{"compound": "Cu2 Fe1 Pd1", "space_group": "I-4m2, tetragonal", "system": "spins parallel", "method": "DFT (PBEsol)", "magnetization M [μB per atom]": 0.8}
{"compound": "In1 P1", "method": "PBEsol+D3", "volume [Å³/atom]": 25, "measured": "volume = 25.41 Å³/atom (diffraction)"}
{"compound": "In1 S2 Y1", "space_group": "R-3m, rhombohedral", "method": "PET-MAD-S 1.6 (machine-learned potential)", "polycrystalline shear modulus in the Voigt-Reuss-Hill approximation [GPa]": 27.35, "Hill-averaged Young's modulus [GPa]": 69.41, "elastic stiffness constant C11 [GPa]": 91.28, "elastic stiffness constant C12 [GPa]": 25.98, "elastic stiffness constant C13 [GPa]": 31.47, "elastic stiffness constant C33 [GPa]": 89.68}
{"compound": "Al1 Cu1 Pt2", "space_group": "P2/m, monoclinic", "system": "+1% uniaxial strain along [001]", "method": "DFT (PBEsol)", "volume [Å³/atom]": 14}